Calculations on orthorhombic ScAsTe (Pnma) with r²SCAN+D4 yield a crystal density of 6.17 g/cm^3 and a formation energy ΔE_cp relative to the most competing phases of 30 meV/atom.
Calculations on tetragonal Mn3(AsO4)2 (manganese orthoarsenate) (I-4) (temperature: 300) with Boltzmann equation in PET-OMat, on a structure that the potential relaxed and DFT didn't yield a mode-averaged relative phonon linewidth ⟨Γ/ω⟩ (MLFF + BTE, 300 K) of 3.50 %, a ratio of coherences' conductivity κ_C to total lattice thermal conductivity at 300 K (Boltzmann equation, machine-learned force field) of 37.25 %, a relative contribution of four-phonon processes to the scattering of heat-carrying modes at 300 K, from the Boltzmann transport equation with a machine-learned potential of 10.3 % and a mean free path above which phonons carry half of the heat at 300 K (Boltzmann transport, machine-learned potential) of 15.8 nm.
With r²SCAN+rVV10, we obtain for CaFe2O4-type strontium yttrate a vertical energy gap from the conduction band edge to the next band up of 0.67 eV, a closest approach in energy of the top valence band to the next lower band around the VBM of 0.00 eV, a m_h* along the lightest direction of 2.52 m₀, a hole effective mass in the heaviest direction of 3.66 m₀, an energy separation between the VBM and the opposite-spin valence band edge of 0.00 eV and a splitting between the top two valence bands at the VBM of 0.09 eV.
Calculations on Al2Ge4O10(O2) (P-1) (temperature: 300, grain: 20) with Boltzmann equation in PET-OMAD, on a structure that the potential relaxed and DFT didn't yield a mean lattice thermal conductivity κ_L at 300 K (BTE, machine learning potential) of 10.73 W m⁻¹ K⁻¹, a MLIP-BTE lattice thermal conductivity κ_L in the best-conducting direction at 300 K of 18.98 W m⁻¹ K⁻¹, a lattice contribution to the thermal conductivity at 300 K, minimized over direction (Boltzmann equation, ML interatomic potential) of 1.22 W m⁻¹ K⁻¹, a κ_L,max/κ_L,min at 300 K (MLIP, BTE) of 15.58, a mean lattice contribution to the thermal conductivity at 300 K with all elements monoisotopic (Boltzmann equation, machine-learnt potential) of 10.92 W m⁻¹ K⁻¹ and a mode-averaged relative phonon linewidth ⟨Γ/ω⟩ (MLFF + BTE, 300 K) of 1.66 %.
With linear response in r²SCAN, we obtain for cubic Zr4BN3 (Pm-3m) an electron-phonon mass enhancement parameter λ of 0.60.
Calculations on Li2SnSe3 (Cc) with r²SCANh yield a total magnetic moment per atom of 0.00 μB/atom.
With r²SCAN's bands fitted to HSE06's (with spin-orbit coupling), we obtain for orthorhombic ZnAlSbTe (Pmn21) (temperature: 600, bands: hse06, carriers: holes, doping: 19) an electronic band gap used (HSE06 hybrid functional, spin-orbit effects included) of 1.98 eV.
With HSE06, we obtain for rhombohedral KOsF6 (potassium hexafluoroosmate(V)) (R-3) a theoretical band-gap energy of 3.81 eV.
With r²SCAN+rVV10, we obtain for the (100) surface of CuPS (Pnma) a work function Φ of 4.40 eV.
With r²SCAN, we obtain for BiIrS (P213) a mean atomic volume of 19.7 Å³ per atom.
Calculations on MgFeGe (P4/nmm) with r²SCAN+rVV10 (remark: the magnetic order is undecided) yield a max. atomic moment of 2.67 Bohr magnetons, a spontaneous magnetization of 0.61 T, an abs(P(E_F)) of 8 % and a magnetic energy difference ΔE = E_other − E_FM (lowest-energy other order) of 7 meV per magnetic atom.
With r²SCAN+rVV10, we obtain for hexagonal Cu3Ta7O19 (P63/m) a theoretical band-gap energy of 1.42 eV.
With r²SCAN, we obtain for the (100) monoclinic Mn4Fe2Ga3 surface (C2/m) a surface energy per unit area of 1.66 J/m².
With isotropic Eliashberg theory in r²SCAN, we obtain for monoclinic Sc6CN2 (C2/m) an isotropic Eliashberg T_c (r2SCAN, SOC-corrected where applicable) of 0.0 K.
Calculations on tetragonal Ta5Mo (P4/mmm) with r²SCAN yield a mean atomic volume of 17.6 Å³ per atom.
Calculations on tetragonal AgAl3As2Se2 (P-4m2) with PBEsol, with HSE06's band energies yield a weighted hole mobility μ(m*_DOS/m_e)^(3/2) of 45 cm² V⁻¹ s⁻¹ and a μ_p in the basal plane of a uniaxial (tetragonal, trigonal or hexagonal) crystal of 63 cm² V⁻¹ s⁻¹.
Calculations on the (10-11) surface of Zr3GaC2 (P63/mmc) with r²SCAN yield a surface energy per unit area of 2.09 J/m².
With r²SCAN, we obtain for tetragonal Y5Ni2Bi (I4/mcm) a ΔH_f of -0.48 eV per atom.
Calculations on A15 Nb3Te with r²SCAN yield a median-to-maximum ratio of the plasma frequencies along the three principal axes of 1, a solar absorption efficiency of a flat surface of 39 %, a daylight transmittance at a film thickness of 10 nm of 11 %, a LSPR quality factor −ε′/ε″ (λ = 633 nm) of 0.00, a 633 nm reflectivity of 63 % and a ΔR between polarizations at 633 nm of 0 points.
Calculations on hexagonal HfN (hafnium(III) nitride) (P-6m2) with r²SCAN yield a current spin polarization P (majority minus minority) of 0.00 %, a smallest unscreened plasma frequency for any polarisation direction of 0.50 eV, a plasma frequency maximized over polarization directions of 0.90 eV, a product of bulk resistivity and electron mean free path of 239.0 10⁻¹⁶ Ω m², a ρ × λ (best axis) of 153.7 10⁻¹⁶ Ω m² and a (ρλ)_max (worst axis) of 330.9 10⁻¹⁶ Ω m².
With r²SCAN+rVV10, we obtain for SnS2 (Pa-3) a modulus of rigidity of 32 GPa and a Young's modulus of elasticity of 87 GPa.
Calculations on wurtsalt ZnZrN2 (P3m1) with r²SCAN yield a theoretical band-gap energy of 2.48 eV.
Calculations on SbS2 (C2/m) with r²SCAN's bands fitted to HSE06's (with spin-orbit coupling) yield an electronic band gap used (HSE06 hybrid functional, spin-orbit effects included) of 1.69 eV.
With r²SCAN+rVV10, we obtain for the (110) cubic Zn4TeS3 surface (P-43m) a surface energy per unit area of 0.53 J/m².
Calculations on Hg3ZnTe4 (I-42m) (temperature: 300) with Boltzmann equation in PET-MAD, on a structure that the potential relaxed and DFT didn't yield a ratio of coherences' conductivity κ_C to total lattice thermal conductivity at 300 K (Boltzmann equation, machine-learned force field) of 7.52 %, a relative contribution of four-phonon processes to the scattering of heat-carrying modes at 300 K, from the Boltzmann transport equation with a machine-learned potential of 34.6 %, a mean free path above which phonons carry half of the heat at 300 K (Boltzmann transport, machine-learned potential) of 95.6 nm, a κ_lat (a axis, 300 K, MLIP-BTE) of 1.08 W m⁻¹ K⁻¹, a MLIP-BTE κ_l ∥ b at 300 K of 1.08 W m⁻¹ K⁻¹ and a c-axis κ_lat at 300 K from Boltzmann transport with a machine-learned force field of 1.02 W m⁻¹ K⁻¹.
Calculations on cubic La2Zr2O7 (lanthanum zirconium oxide) (Fd-3m) with HSEsol yield a ΔH_f of -3.73 eV per atom. Experimentally, La2Zr2O7 (Fd-3m) has a formation enthalpy of -4102 kJ/mol (powder, 298 K, high-temperature oxide melt drop solution calorimetry).
Calculations on rhombohedral Y4P3 (R-3m) with rev-vdW-DF2 yield a crystal density of 4.33 g/cm^3, a formation energy ΔE_cp relative to the most competing phases of 23 meV/atom and a density of states at the Fermi level of 0.28 per eV per atom.
Calculations on the (100) orthorhombic Mg3Hg2Se5 surface (Imm2) with r²SCAN yield a surface energy per unit area of 0.39 J/m².
Calculations on AlTi3N2 (P63/mmc) with r²SCAN, at 300 K with vibrations yield a mean atomic volume at T = 300 K (r²SCAN, lattice vibrations included) of 11.97 Å³ per atom.
Calculations on monoclinic MnWO4 (manganese tungsten oxide) (P2/c) (temperature: 300) with r²SCAN+U (remark: without scattering by spins) yield a maximum directional κ_L at 300 K from the r2SCAN+U phonon Boltzmann transport equation of 7.68 W m⁻¹ K⁻¹, a r2SCAN+U BTE mean phonon thermal conductivity at 300 K neglecting phonon-isotope scattering of 5.45 W m⁻¹ K⁻¹, a κ_L along a at 300 K (BTE, r2SCAN+U) of 5.04 W m⁻¹ K⁻¹, a lattice thermal conductivity along the b axis at 300 K (BTE, r2SCAN+U) of 3.60 W m⁻¹ K⁻¹ and a κ_ph ∥ c (300 K, BTE, r2SCAN with Hubbard U) of 7.64 W m⁻¹ K⁻¹.
With Meep, on r²SCAN, we obtain for tetragonal Pd4As (P-421c) a wire-grid extinction ratio (ER) at λ = 365 nm of 23.0 dB and a wire grid polarizer transmission (365 nm) of 65 %.
Calculations on the (021) orthorhombic ScAg3 surface (Pmmn) with r²SCAN yield a work function Φ of 4.00 eV.